Crystal	Symmetry	System	Theory	Remark	Volume [A^3/atom]	experiment
PtRh3	I4/mmm	-	TM	-	14.0	-
AlNb	Cmcm	-	DFT (r2SCAN)	-	16.9	-
Ga2Al2Bi3Sb	C2	-	DFT (r2SCAN)	-	31.4	-
V3HfN4	I4/mmm	-	r²SCAN+D3(BJ)	-	9.4	-
ordered Mg0.375Hg0.625S0.75Se0.25	P3m1	-	HISS	-	25.2	-
CaZnP	C2/m	+2% uniaxial strain along [010]	HSE12s	-	21.7	-
bismuth thiochloride	P21/m	-	rVV10	-	28.6	BiSCl (Pnma): volume 25.79 Å³/atom (diffraction)
thortveitite-type scandium pyrosilicate	-	at 3 GPa	DFT (r2SCAN)	-	11.4	Sc2Si2O7 (C2/m) at ambient pressure: volume 11.47 Å³/atom (diffraction)
Ga2B4As3Sb3	P3m1	+2% biaxial strain in the (0001) plane	DFT (PBEsol)	-	19.3	-
Nb2TaSi6	C222	-	MACE-MPA-0 (machine-learned potential)	-	14.6	-
ordered PbSe0.8Te0.2	R3m	-	hybrid DFT (HSE06)	-	34.1	-
Bi2O2S	Pnnm	at 4 GPa	PET-OMAD-S+D3(BJ) (machine-learned potential)	-	16.2	-
Cu6AuSi	P-6m2	-	AM05	-	12.2	-
ordered Si2.5Ge1.5C	R3m	at 4 GPa	r²SCAN+SOC	-	16.0	-
chalcopyrite CuInSe2	I-42d	-	DFT (PBEsol)	-	24.1	volume 24.30 Å³/atom (293 K, diffraction)
ordered Ta0.5Nb0.5Co2Al3	I4/mmm	-	MACE-MPA-0 (machine-learned potential)	-	13.2	-
ordered Mg0.5Hg0.5Te	P-4m2	+1% biaxial strain in the (001) plane	B3LYP+SOC	-	36.3	-
lanthanum(II) bromide	R3m	-1.2% biaxial strain in the (0001) plane	vdW-DF3-opt1	-	32.0	unstrained LaBr2 (P63/mmc): volume 33.71 Å³/atom (diffraction)
InFe2Sc	Fm-3m	-	DFT (r2SCAN)	doubtful	16.4	-
TiRuGe	P63/mmc	-	DFT (PBEsol)	-	14.2	-
Cd2Sn3O8	C2/m	at 1.5 GPa	r²SCAN0	-	13.1	-
Cs2KTlCl6	Fm-3m	-	DFT (PBEsol)	-	33.2	-
MoTa4C4	I4/m	-	PET-MAD-S 1.6 (machine-learned potential)	-	11.9	-
NiRhMo2	Pmmm	-	BEEF-vdW	-	14.1	-
TiTa2C3	Immm	-	DFT (PBEsol)	-	10.6	-
Zn2Ru2YC	P4/mmm	-	DFT (PBEsol)	-	14.7	-
wurtzite cadmium monosulfide	P63mc	+1% uniaxial strain along [11-20]	DFT (r2SCAN)	-	25.5	unstrained CdS (P63mc): volume 25.12 Å³/atom (diffraction)
Au2AgIn	P4/mmm	-	DFT (r2SCAN)	doubtful: it relaxed to a cell whose proportions differ from the given one's by over 8%	18.4	-
AuAgRbKCs2P2	P1	-	DFT (r2SCAN)	-	32.3	-
NiRh5	P4/mmm	-1% uniaxial strain along [001]	AM05	-	12.9	-
Sn2Ge4Si3C3	Cm	-	PET-OMat-S (machine-learned potential)	-	18.4	-
H2SeCl	P1	at 4 GPa	HSE06+D3(BJ)	-	15.0	-